* Mg2SiGeO6 (P1, no. 1), -1.5% uniaxial deformation along [001]: PBEsol (remark: doubtful: it relaxed to a cell whose proportions differ from the given one's by over 8%) volume 10.8 Å³ per atom
* CdZn4Se3Te2 (Cm), +0.8% biaxial strain in the (001) plane: r²SCAN volume 26.3 Å³ per atom
* germanium ditelluride (Pa-3, no. 205): PET-OMat-S (machine-learned potential) volume 31.5 Å³ per atom
* Y3AgCd2 (P-3m1): PBEsol volume 24.3 Å³ per atom
* Ge2H12Ga2N2 (P2_1/c, no. 14): rVV10 volume 12.3 Å³ per atom
* LiNbO3-type zinc tin trioxide, +3.6% uniaxial deformation along [1-100]: rigid-ion Morse (force field) volume 11.2 Å³ per atom
* SrMg2Te3 (P-3m1): r²SCAN volume 29.8 Å³ per atom
* rock-salt mercury(II) sulfide (Fm-3m, no. 225): PET-OMat-S (machine-learned potential) volume 21.7 Å³ per atom; vs observed: HgS (F-43m): volume = 25.05 Å³/atom (diffraction)
* PbSnZnSe3 (I4mm, no. 107), at a pressure of 4 GPa: r2SCAN+rVV10 volume 23.8 Å³ per atom
* CsNa2Sb (R-3m): HSE06 volume 39.3 Å³ per atom
* InSbTe2 (C2/m, no. 12): LDA volume 35.7 Å³ per atom
* thiourea (thiocarbamide) (Pnma, no. 62), at a pressure of 4 GPa: rVV10 volume 8.8 Å³ per atom; vs observed: CH4N2S (Pnma) at ambient pressure: volume = 11.27 Å³/atom (diffraction)
* TiMoRuCo3 (R3m): r²SCAN volume 12.6 Å³ per atom
* zinc monoselenide (P6_3/mmc, no. 194): optB88-vdW volume 20.0 Å³ per atom; vs observed: ZnSe (F-43m): volume = 22.55 Å³/atom (diffraction)
* Zn4Sn3SiP8 (C2), -1.2% biaxial strain in the (001) plane: r²SCAN volume 21.3 Å³ per atom
* Mg2VO3 (P-3m1, no. 164): r²SCAN (remark: doubtful: a missing or small moment may come from starting with too little spin, or none) volume 9.0 Å³ per atom
* Ba2PbZr3O9 (C2), +1.2% biaxial strain in the (100) plane: PET-OMat-S+D3(BJ) (machine-learned potential) volume 15.1 Å³ per atom
* W4S3Se5 (Pm), -0.8% biaxial strain in the (001) plane: PET-MAD-S 1.6+D3(BJ) (machine-learned potential) volume 19.4 Å³ per atom
* Sc4PdAg3 (P4/mmm, no. 123): HSE06 volume 19.7 Å³ per atom
* Sr2Pd4As3 (I-4m2, no. 119), at a pressure of 2 GPa: mBEEF volume 20.2 Å³ per atom
* V5ReFe4 (P4/mmm, no. 123): rVV10 volume 12.6 Å³ per atom
* coesite (silicon(IV) oxide), (100)-plane biaxial strain: +2%: PBEsol volume 12.0 Å³ per atom; vs observed: unstrained SiO2 (C2/c): volume = 11.38 Å³/atom (diffraction)
* magnesium antimonate (P-42_1m, no. 113): PBEsol volume 11.7 Å³ per atom; vs observed: MgSb2O6 (P42/mnm): volume = 10.97 Å³/atom (diffraction)
* TaW4Co4 (I4/mmm, no. 139): r2SCAN+rVV10 volume 13.4 Å³ per atom